Compound & Space group & Case & Method & Remark & Result & observed \\
\hline
BiFeO₃ & R3̄c & - & vdW-DF-cx & doubtful & formation enthalpy -1.45 eV per atom & - \\
MgMoBr₆ & R3̄ & - & PBEsol & - & lowest Γ-point phonon frequency excluding acoustic modes (imaginary reported as negative) 66.50 cm⁻¹ & - \\
Hf3RuCd2 & P4/mmm & - & PBEsol+SOC & - & average DOS within approximately ±0.2 eV of the Fermi level 0.728 states/eV per atom & - \\
SrIn4AgPd2 & Immm & - & SG4 & - & volume per atom 21.8 Å³/atom & - \\
Ca2Al2Se5 & P-3m1 & +1% biaxial strain in the (0001) plane & rVV10 & - & strain energy 1.461 meV atom⁻¹; mean in-plane stress σ_∥ (positive = tensile) 0.870 GPa & - \\
Zn2SnGeSb4 & I-4 & - & PBEsol & without LO-TO splitting & highest-frequency Γ mode without LO–TO splitting 213 cm⁻¹ & - \\
GeHfO₃ & P2₁/m & - & TPSSh & - & computed minimum direct band gap 3.417 eV & - \\
CaPtSiN & P4/nmm & - & MS-PBEl & - & formation enthalpy -1.02 eV per atom & - \\
Ra2Be4As3P & Amm2 & - & PET-MAD-S 1.6 (machine-learned potential) & - & volume per atom 20.5 Å³/atom & - \\
Cr2InGaO8 & Imm2 & - & PBEsol & - & formation enthalpy -1.63 eV per atom & - \\
Y₂SnSe & R3̄m & - & optB88-vdW & - & formation enthalpy -1.31 eV per atom & - \\
ordered Cd₀.₂Zn₀.₈S & R3m & - & Stillinger-Weber (force field) & - & lowest Γ-point phonon frequency excluding acoustic modes (imaginary reported as negative) 46.84 cm⁻¹ & - \\
RbLiWO₄ & I4̄ & on the lattice of CsLiWO4 & evGW0@PBEsol & - & computed band gap E_g 6.95 eV & - \\
Ti₃S₂Se₃Te & P3m1 & +3.6% shear strain between [11-20] and [1-100] & rVV10 & - & average DOS within approximately ±0.2 eV of the Fermi level 0.389 states/eV per atom; strain energy 3.563 meV atom⁻¹; shearing stress (τ) 1.395 GPa & - \\
Zr₅Mo & C2/m & - & PBEsol & - & average DOS within approximately ±0.2 eV of the Fermi level 1.299 states/eV per atom; modulus of rigidity (Hill average) 39.16 GPa; isotropic Young's modulus in the Voigt–Reuss–Hill (VRH) scheme 104.3 GPa; ν_VRH 0.332; polycrystalline P-wave velocity 4.611 km/s; transverse elastic wave velocity in the polycrystal 2.311 km/s & - \\
TiMoRu₃Ir₃ & P4mm & - & HSE06 & - & average DOS within approximately ±0.2 eV of the Fermi level 0.638 states/eV per atom & - \\
Ga₂AlB₂P₅ & Cm & - & PBEsol & - & effective mass of electrons 0.35 m_0 & - \\
Ca₃CdO₄ & Pmmm & - & PBEsol & - & lowest Γ-point phonon frequency excluding acoustic modes (imaginary reported as negative) 106.0 cm⁻¹ & - \\
CaAl₂O₄ & P2₁/m & +1.6% biaxial strain in the (001) plane & HSE06 & - & a 5.637 Å; cell parameter along the b axis 3.827 Å; lattice parameter c 6.999 Å; crystallographic density D_x 3.549 g cm⁻³; ⟨d_NN⟩ 1.955 Å; d_min(O–first shell) 1.878 Å & CaAl2O4 (P21/m): a = 5.556, b = 3.763, c = 7.056 Å (on the paper's own axes); unstrained CaAl2O4 (P21/c): density = 2.98 g/cm³ (printed as relative density) \\
Au2Ga2SSe3 & C2 & - & SevenNet-0 (machine-learned potential) & - & modulus of rigidity (Hill average) 12.34 GPa; isotropic Young's modulus in the Voigt–Reuss–Hill (VRH) scheme 33.91 GPa; ν_VRH 0.374; polycrystalline P-wave velocity 2.987 km/s; transverse elastic wave velocity in the polycrystal 1.340 km/s; Debye temperature from elastic constants 155.5 K & - \\
K₂Au₂Se₃S & Amm2 & - & HSE06 & - & computed band gap E_g 1.74 eV & - \\
TiMoSi₃C₅ & P3m1 & - & HSEsol & - & average DOS within approximately ±0.2 eV of the Fermi level 0.214 states/eV per atom & - \\
HgGaI₄ & P1̄ & - & r2SCAN+D3(BJ) & doubtful & effective mass of electrons 1.79 m_0 & - \\
Ta₅NbN₆ & I4/mmm & - & PET-OMAD-S (machine-learned potential) & - & formation enthalpy -0.91 eV per atom & - \\